Calculated properties

Within r²SCAN, Os4B5 [P-6m2, No. 187] is found to have a mass per unit volume of 15.22 g/cm³, an energy above the convex hull of competing phases of -5 meV per atom, a crystal binding energy relative to isolated atoms of 7.32 eV/atom and a density of states at the Fermi energy of 0.18 per eV per atom.
Within r²SCAN, ZrPd5Ga2 [I4/mmm] is found to have a net magnetization of 0.0 μB/atom.
Within r²SCAN, UAsTe [P4/nmm] is found to have a formation energy from the elements of -1.0 eV/atom.
Within r²SCAN, AuLaTe [Pnma, No. 62] is found to have a formation energy from the elements of -1.3 eV/atom.
Ag2CoO2 [P-3m1] was studied in r²SCAN, where its volume equals 12 Å^3/atom.
Pt2BeZn [Fm-3m] was studied in GGA-PBE, where its volume equals 13 Å^3/atom.
Within VASP (PBEsol with hybrid band edges), AlSb:Zn (33% AlAs, [Zn] = 10^18.93 cm⁻³, growth temperature 750 °C, anion share 0.5) is found to have a log10 of the p-type carrier density in 1/cm³ of 18.71, a thermal ionisation energy of the acceptor of 0.0537 eV and a chemical potential excess over saturation of -0.157 eV.
The (210) surface of LaMgSn [Pnma] was studied in r²SCAN, where its surface energy per unit area equals 0.8 J/m2.
Within r2SCAN+rVV10, AlSbO4 [P2_12_12, No. 18] is found to have an energy above the convex hull of competing phases of 30 meV per atom.
Within our DFT code (PBEsol), HfO2: the (−111) surface of monoclinic HfO2 with 1 O and 4 H added, structure adcc39 is found to have a ΔE vs. initial structure of -2.55 eV.
Within r²SCAN, RhBaGe [Pnma, No. 62] is found to have a volume of 27 Å^3/atom.
Within r2SCAN+rVV10, Rb3SbTe4 [P1] is found to have a formation energy from the elements of -0.8 eV/atom.
Within r2SCAN+rVV10, rocksalt BaPo is found to have a formation energy from the elements of -1.9 eV/atom.
The (001) surface of BaYbSbH [P4/nmm] was studied in r2SCAN+rVV10, where its surface energy per unit area equals 0.3 J/m2.
Ti3Ge3Sb2S [Cmme] was studied in r²SCAN, where its formation energy from the elements equals -0.6 eV/atom.
Within r²SCAN, Zr4Hg2BiN3 [P-3m1, No. 164] is found to have a mass per unit volume of 9.94 g/cm³, a crystal binding energy relative to isolated atoms of 5.22 eV/atom and a density of states at the Fermi energy of 0.35 per eV per atom.
InLiI2 [I4_1/amd, No. 141] was studied in r2SCAN+rVV10, where its volume equals 35 Å^3/atom.
GaAs: GaAs with 1 B and 2 H added, and 1 Ga removed, in charge state −2, structure 3e314a was studied in our DFT code (PBEsol), where its ΔE vs. initial structure equals -0.26 eV.
La3CsSbTe [I4/mmm, No. 139] was studied in GGA-PBE, where its volume equals 44 Å^3/atom.
Y2BaTe4 [Pnma, No. 62] was studied in HSE06, where its calculated minimum vertical gap between the valence and conduction bands equals 1.41 eV.
Within r²SCAN, MgF2 [Pa-3] is found to have a volume of 10 Å^3/atom. In the lab, MgF2 (P42/mnm) shows a volume of 10.88 Å³/atom (diffraction).
Within GGA-PBE, the (111) surface of CaAu [Cmcm] is found to have a work function Φ of 3.1 eV.
Si: silicon with 1 B and 1 Sb added, and 4 Si removed, structure 533a60 was studied in our DFT code (PBEsol), where its ΔE vs. initial structure equals -1.36 eV.
Within r²SCAN, GaIrBa2 [P-3m1, No. 164] is found to have a formation energy from the elements of -0.5 eV/atom.